{"compound": "rhombohedral RuNiAl4 intermetallic", "space_group": "R-3m", "system": "(11-20)-oriented surface, film thickness 6.1 Å", "method": "DFT (PBEsol)", "nearest-neighbor distance averaged over all atoms [angstrom]": 2.428, "vertical distance between the film's topmost and bottommost nuclei [angstrom]": 4.255, "separation of the closest pair of atoms [angstrom]": 2.391}
{"compound": "rhombohedral ordered In0.4Al0.6As", "space_group": "R3m", "system": "(11-20)-oriented surface, film thickness 8.3 Å", "method": "DFT (PBE)", "E_vac − E_CBM [eV]": 3.90}
{"compound": "monoclinic ordered In0.25Al0.75N", "space_group": "Cm", "system": "(0 1 0)-oriented surface, film thickness 6.4 Å", "method": "DFT (LDA)", "ionization potential [eV]": 5.90}
{"compound": "orthorhombic lanthanum scandium aluminum oxide (LaScAl2O6)", "space_group": "Imm2", "system": "(1 0 0)-oriented surface, film thickness 7.9 Å", "method": "DFT (LDA)", "remark": "doubtful: the cell's symmetry or starting geometry may have kept it from a lower structure", "ionization potential [eV]": 6.59}
{"compound": "trigonal gallium arsenide (GaAs)", "space_group": "P3m1", "measured": "GaAs (zincblende, F-43m): band gap 1.42 eV (297 K, earlier measurement quoted from literature)", "method": "DFT (LDA)", "computed largest Eg near the Fermi energy [eV]": 0.511, "computed E_LUMO − E_HOMO [eV]": 0.511}
{"compound": "orthorhombic ordered Mg0.6Cd0.4O", "space_group": "Immm", "system": "(0 1 0)-oriented surface, film thickness 6.7 Å", "method": "DFT (PBE)", "ionization potential [eV]": 5.04}
{"compound": "Ta4MoS10", "space_group": "Cm", "method": "DFT (LDA)", "DOS within ~0.4 eV of EF [states/eV per atom]": 0.486}
{"compound": "orthorhombic ordered W0.5Mo0.5", "space_group": "Cmmm", "system": "(1 0 0)-oriented surface, film thickness 9.4 Å", "method": "DFT (PBEsol)", "surface energy γ [J m⁻²]": 3.93}
{"compound": "A15 Mo3Os", "system": "neutral Os vacancy, in the molybdenum-rich limit, using a cell of 32 atoms", "method": "DFT (r2SCAN)", "defect formation energy [eV]": 3.37}
{"compound": "stannite Cu2MnSnS4", "system": "Pd on the Cu site, with 12.5% palladium", "method": "DFT (PBEsol)", "length of lattice vector a [angstrom]": 5.427, "lattice parameter c [angstrom]": 10.68, "average of the 4 shortest interatomic distances from the doping site [angstrom]": 2.356, "relative variation of the volume per atom [%]": 0.286}
{"compound": "WMoSi4", "space_group": "C2/m", "system": "(100) surface, 7.9 Å film", "method": "DFT (PBEsol)", "work function Φ [eV]": 4.57}
{"compound": "rhombohedral lithium indium sulfide (LiInS2)", "space_group": "R3m", "method": "DFT (PBEsol)", "harmonic average of the effective mass of holes over crystal directions [m₀]": 0.792}